Computed values

HfZr2Hg3 (space group I4/mmm) by DFT (r2SCAN) => formation energy from the elements -0.15 eV atom⁻¹
C26H16 (space group P-1, No. 2), P = 1 GPa by rVV10 (remark: doubtful: the cell isn't fully relaxed; without LO-TO splitting) => maximum zone-center phonon frequency (no LO-TO splitting) 3120 cm^-1
AlAgSeSO8 (space group C2/m, No. 12), ordered C2/m structure with 100% unlike-atom pairs by DFT (r2SCAN) => ΔE vs. Cm order -3.072 meV/atom
AlHg7 (space group Fm-3m, No. 225), at the lattice parameters of Au7Al by PBEsol+D3(BJ)-ATM => theoretical band gap 0.00 eV
ordered HgSe0.8Te0.2 (space group R3m, No. 160) by PET-MAD-S 1.6 (machine-learned potential) => C44 10.87 GPa, Hill-averaged Poisson ratio 0.369, isotropic aggregate V_P 2.797 km s⁻¹, polycrystalline transverse sound velocity 1.275 km s⁻¹, Θ_D (elastic) 136.4 K
NaGaCl3Br (space group Cm), Cm order with 44% unlike pairs by DFT (r2SCAN) => formation energy from the elements -1.55 eV atom⁻¹
wurtzite MgTe (space group P63mc), -1.5% uniaxial strain along [11-20] by HSE06+BSE => real part of the complex refractive index at 589 nm with excitonic effects 2.776
LaFeGa3 (space group I4mm) by PBEsol+DMFT => largest lasting magnetic moment of any d shell in the paramagnetic regime 1.864 μ_B, max. instantaneous d moment 2.318 μ_B, mass enhancement m*/m 3.123
Ti2FeSi2 (space group Immm, No. 71), +4.5% [001]/[010] shear strain by DFT (r2SCAN) => near-Fermi-level density of states (DOS, window half-width ≈ 0.2 eV) 0.689 states/eV per atom, strain energy 11.77 meV/atom, shear stress τ 6.099 GPa
cubic CaVO3 (space group Pm-3m) by DFT (LDA) (remark: doubtful) => magnetic moment 0.04 μ_B/atom
TiNiCuAl (space group P-3m1) by TM (remark: doubtful: it includes the strain energy of another functional's geometry) => formation energy from the elements -0.39 eV atom⁻¹
SnCuF6 (space group P-31c, No. 163) by DFT-PBEsol => V/N 12.9 Å3/atom [observed: SnCuF6 (R-3): volume 13.12 Å³/atom (diffraction)]
Cu7MgS5Se3 (space group P3m1, No. 156) by hybrid DFT (HSE06) (remark: doubtful: it includes the strain energy of another functional's geometry) => formation energy from the elements -0.19 eV atom⁻¹
ordered Ta8CuAuAl0.5Ga1.5 (space group I422, No. 97) by DFT-PBEsol => V/N 16.7 Å3/atom
Ru3MnTa2 (space group P4/mmm, No. 123) by DFT-PBEsol => near-Fermi-level density of states (DOS, window half-width ≈ 0.2 eV) 0.524 states/eV per atom, spin polarization near E_F 15.98 %, maximum local spin moment 3.566 μ_B, E_MCA (positive: easy axis, negative: easy plane) 0.107 meV/atom, MAE density (easy axis if positive) 1.153 MJ/m³, orbital contribution to the magnetic moment of the most magnetic element 0.027 μ_B
Ca5PdAg4 (space group P4/mmm), +0.5% uniaxial strain along [100] by hybrid DFT (HSE06) => near-Fermi-level density of states (DOS, window half-width ≈ 0.2 eV) 0.465 states/eV per atom, strain energy 0.102 meV/atom, uniaxial stress σ (positive in tension) 0.243 GPa
TiCaCl5 (space group C2/c, No. 15) by DFT (r2SCAN) => magnetic moment 0.14 μ_B/atom
Li2TeS4 (space group I-42m, No. 121) by vdW-DF2 => V/N 26.4 Å3/atom
VPd3 (space group P63/mmc), +1.5% biaxial strain in the (0001) plane, other dimensions held by DFT (r2SCAN) => near-Fermi-level density of states (DOS, window half-width ≈ 0.2 eV) 0.775 states/eV per atom, spin polarization near E_F 60.62 %, maximum local spin moment 1.729 μ_B
C6Br6 (space group P21/c, No. 14) by r²SCAN+D4 => CBM effective mass 0.75 mₑ
AuSbSe (space group C2/m, No. 12), P = 4 GPa by DFT (r2SCAN) => unit cell dimension a 11.66 Å, lattice parameter b 3.791 Å, unit-cell edge length c 6.768 Å, crystal density 9.190 g/cm^3, average nearest-neighbor distance ⟨d_NN⟩ 2.586 Å, minimum distance from Sb to its nearest neighbors 2.640 Å
CdCaOS (space group P63mc, No. 186), at the lattice parameters of CaZnOS by hybrid DFT (HSE06) => theoretical band gap 3.29 eV
Cu7Ag (space group Fm-3m), on the lattice of Pd7Ag by DFT-PBEsol => near-Fermi-level density of states (DOS, window half-width ≈ 0.2 eV) 0.355 states/eV per atom, C11 67.72 GPa, C12 33.56 GPa
La2Zr2Se7 (space group Fd-3m) by DFT-PBEsol => V/N 27.6 Å3/atom